Task: estimate the HSE06 result for Ti$_2$Ge (space group I4/mcm, #140).
Answer: volume per atom 16 Å³ per atom

Task: estimate the TASK result for Al$_2$MoSbO$_8$ (space group Cmmm, #65) (remark: not the ground state).
Answer: m$_h$* (harmonic average over directions) 1.434 m_0 and maximum site-projected spin moment 0.976 Bohr magnetons

Task: estimate the HSE06 result for TaCo2 (space group Fd-3m) (at 3 GPa).
Answer: magnetic moment 0.7 μ_B/atom

Q: What does r2SCAN+D3(BJ) give for C6H12Cl2HgN4O3 (space group P-1) (remark: doubtful: the cell isn't fully relaxed)?
A: The computed lowest direct bandgap is 3.338 eV.

Task: estimate the rVV10 result for InBi2Se4 (space group R-3m).
Answer: wavenumber of the lowest-lying optical phonon at the Brillouin zone centre (negative if imaginary) 30.60 cm^-1

Q: What does PBEsol give for AlBa$_2$O$_4$ (space group I4/mmm, #139)?
A: The bulk modulus is 100 GPa.

Q: What does PBEsol give for ordered Mg$_{0.75}$Zn$_{0.25}$S$_{0.25}$Te$_{0.25}$Se$_{0.5}$ (space group Amm2, #38)?
A: The wavenumber of the lowest-lying optical phonon at the Brillouin zone centre (negative if imaginary) is 40.07 cm^-1.

Task: estimate the r2SCAN result for AlCu$_3$Pt$_4$ (space group I4/mmm, #139) (-1% biaxial strain in the (001) plane).
Answer: volume per atom 14 Å³ per atom

Task: estimate the HSE06 result for Fr3RbAu4 (space group Pmmm).
Answer: volume per atom 42 Å³ per atom

Q: What does r2SCAN+D3(BJ) give for silicon tetrafluoride (space group C2/c, #15) (remark: doubtful: two programs disagree under rVV10)?
A: The volume per atom is 14 Å³ per atom.
In experiments on SiF4 (I-43m), the volume is 15.83 Å³/atom (diffraction).

Q: What does BEEF-vdW give for Sr2RuCuZn6 (space group C2/m) (+1% biaxial strain in the (001) plane)?
A: The volume per atom is 22 Å³ per atom.

Task: estimate the rVV10 result for C$_6$HCl$_2$N$_3$O$_6$ (space group C2, #5) (remark: without LO-TO splitting).
Answer: highest-frequency Γ mode without LO–TO splitting 3145 cm^-1

Task: estimate the PET-MAD-S 1.6 (machine-learned potential) result for Zn$_2$Li$_2$Sr$_3$As$_4$ (space group P$\bar{3}$m1, #164) (remark: without LO-TO splitting).
Answer: highest-frequency Γ mode without LO–TO splitting 422 cm^-1

Q: What does r2SCAN+rVV10 give for MoTiW2S8 (space group Pmm2)?
A: The electronic density of states near the Fermi level (within about 0.4 eV) is 0.254 states/eV per atom.

Q: What does PBEsol give for IrCo8 (space group I4/mmm)?
A: The magnetic moment is 1.4 μ_B/atom.

Q: What does MACE-MPA-0 (machine-learned potential) give for MgH$_{12}$TeO$_9$ (space group R3, #146)?
A: The elastic stiffness coefficient c$_{44}$ is 11.49 GPa, the Hill-averaged Poisson ratio is 0.262, the longitudinal sound velocity v$_l$ (polycrystalline) is 4.484 km/s, the v$_t$ (polycrystal) is 2.546 km/s and the Debye temperature from elastic constants is 401.7 K.

Q: What does r2SCAN give for CoFe$_5$MnGe (space group P2/m, #10) (+3% biaxial strain in the (100) plane, other dimensions held)?
A: The DOS spin polarization near E$_F$ is -38.83 %, the maximum site-projected spin moment is 3.055 Bohr magnetons, the strain energy is 24.58 meV per atom and the half-trace of the in-plane stress tensor (compression negative) is 10.17 GPa.

Task: estimate the PBEsol result for NiPtCo$_6$ (space group C2/m, #12).
Answer: electronic density of states near the Fermi level (within about 0.2 eV) 1.057 states/eV per atom, DOS spin polarization near E$_F$ -69.41 %, G$_{Hill}$ 113.6 GPa, Hill Young's modulus E$_H$ 294.7 GPa, maximum site-projected spin moment 1.740 Bohr magnetons and Hill-averaged Poisson ratio 0.297

Task: estimate the r2SCAN result for VWB4 (space group Pmmm) (+1% uniaxial strain along [100]).
Answer: longest W–neighbour distance in the first coordination sphere 2.361 Å and mean transverse normal strain -0.237 %

Q: What does r2SCAN give for In5AsAlP7 (space group R3m) (-3% biaxial strain in the (0001) plane)?
A: The volume per atom is 23 Å³ per atom.

Task: estimate the PBEsol result for Sc2Nb2Fe2SiGe3 (space group Cm) (+1.5% biaxial strain in the (100) plane).
Answer: electronic density of states near the Fermi level (within about 0.2 eV) 0.721 states/eV per atom, strain energy 5.675 meV per atom and half-trace of the in-plane stress tensor (compression negative) 3.808 GPa

Task: estimate the HSE06+D3 result for C$_7$H$_8$N$_4$Te (space group P2$_1$, #4).
Answer: computed lowest direct bandgap 2.444 eV

Task: estimate the rVV10 result for C$_4$H$_{12}$Cl$_2$PtS$_2$ (space group P2$_1$/c, #14) (at 1.5 GPa).
Answer: volume per atom 11 Å³ per atom

Task: estimate the N12 result for Mo3Co3Cu (space group R3m) (at 4 GPa).
Answer: magnetic moment 0.2 μ_B/atom

Task: estimate the SevenNet-l3i5 (machine-learned potential) result for Pt$_9$MnZr$_2$ (space group P4/mmm, #123) (remark: without LO-TO splitting).
Answer: highest-frequency Γ mode without LO–TO splitting 210 cm^-1

Task: estimate the WC result for MnLa$_2$CoO$_6$ (space group R$\bar{3}$, #148).
Answer: volume per atom 11 Å³ per atom

Q: What does PBEsol give for Pt$_2$MnSc (space group P4/mmm, #123) (-3.6% biaxial strain in the (001) plane)?
A: The volume per atom is 15 Å³ per atom.

Q: What does PBEsol give for Al$_3$Cu$_2$Ni$_2$ (space group I4mm, #107) (-1.2% biaxial strain in the (001) plane)?
A: The volume per atom is 12 Å³ per atom.

Task: estimate the r2SCAN result for B1 cadmium oxide (-4.5% uniaxial strain along [001]).
Answer: volume per atom 13 Å³ per atom
Experiment gives unstrained CdO (Fm-3m) a volume of 12.94 Å³/atom (diffraction).

Task: estimate the SCAN result for Zr$_2$LaKO$_6$ (space group Amm2, #38).
Answer: m$_h$* (harmonic average over directions) 1.425 m_0

Q: What does vdW-DF give for Zn3SSeTe (space group Imm2)?
A: The conduction-band effective mass is 0.12 m_0.

Q: What does MGGAC give for Pt$_2$CoCr (space group P4/mmm, #123)?
A: The electronic density of states near the Fermi level (within about 0.2 eV) is 0.954 states/eV per atom, the DOS spin polarization near E$_F$ is -19.03 % and the maximum site-projected spin moment is 3.006 Bohr magnetons.